First-principles data

Formula	Symmetry	Method	Remark	top zone-centre optical mode [cm⁻¹]	observed
LiPF₆ (lithium hexafluorophosphate)	R3̄	r2SCAN meta-GGA	without LO-TO splitting	810	-
ordered CdTe₀.₈S₀.₂	R3m	r2SCAN+rVV10	without LO-TO splitting	272	-
AsS₂	P1̄	r2SCAN+rVV10	without LO-TO splitting	482	-
Pb₂NbO₂(SeO₃)₂Cl	P2₁	r2SCAN meta-GGA	without LO-TO splitting	909	-
Al₂GeS₄	Cccm	r2SCAN meta-GGA	has imaginary modes; without LO-TO splitting	513	-
hexagonal nickel monotelluride	-	r2SCAN meta-GGA	without LO-TO splitting	190	-
yttrium hypocarbide electride	-	r2SCAN+rVV10	without LO-TO splitting	384	-
Bi₂CuPtO₆	P2₁/c	r2SCAN meta-GGA	without LO-TO splitting	626	-
CoZrSbO₆	P4₂nm	r2SCAN+U	without LO-TO splitting	796	-
Rb2CuVS4	Fddd	r2SCAN+rVV10	without LO-TO splitting	488	-
Ni₂SiO₄ (dinickel orthosilicate)	Pnma	r2SCAN+U	without LO-TO splitting	963	Ni2SiO4 (spinel, Fd-3m): highest zone-centre phonon 849 cm⁻¹ (Raman)
TlFeO₃	Pnma	r2SCAN+U	without LO-TO splitting	618	-
Bi₂TeS₂	R3m	r2SCAN+rVV10	without LO-TO splitting	244	-
PbSe₂ (lead diselenide)	C2/m	r2SCAN+rVV10	has imaginary modes; without LO-TO splitting	272	-
BaPo (barium polonide)	Fm3̄m	r2SCAN+rVV10	without LO-TO splitting	86	-
anorpiment (As2S3)	P-1	r2SCAN+rVV10	without LO-TO splitting	391	-
Mn₃PtS₈	R3̄m	r2SCAN+rVV10	without LO-TO splitting	379	-
Nb₉O₂₁(PO₄)	I4̄	r2SCAN meta-GGA	has imaginary modes; without LO-TO splitting	1083	-
ordered Ba₀.₅Ca₁.₅Ge	Pmc2₁	r2SCAN meta-GGA	without LO-TO splitting	211	-
HoAgSe₂	I4₁md	r2SCAN meta-GGA	has imaginary modes; without LO-TO splitting	186	-
Ba₂NF	R3̄m	r2SCAN meta-GGA	without LO-TO splitting	391	-
LiSr₃As₂H	Pnma	r2SCAN meta-GGA	without LO-TO splitting	918	-
Cs₂CdBr₂Cl₂	I4/mmm	r2SCAN+rVV10	without LO-TO splitting	227	-
ZnIn2VO6	P1	r2SCAN+U	without LO-TO splitting	712	-
CuCr₃O₈	C2/m	r2SCAN+U	without LO-TO splitting	949	-
La₄N₂S₃	C2/m	r2SCAN+rVV10	without LO-TO splitting	566	-
VOF₂ (vanadium(IV) oxyfluoride)	P1	r2SCAN+U	without LO-TO splitting	964	-
Rb₂PbCr₂O₈	R3̄m	r2SCAN meta-GGA	has imaginary modes; without LO-TO splitting	975	-
NaTl2MoF6	Fm-3m	r2SCAN+U	without LO-TO splitting	530	-
Ba₃CaRuO₆	R3̄c	r2SCAN meta-GGA	has imaginary modes; without LO-TO splitting	577	-
LiZrSe₂	P3̄m1	r2SCAN meta-GGA	without LO-TO splitting	321	-
Fr₂TcCl₆	Fm3̄m	r2SCAN+rVV10	without LO-TO splitting	324	-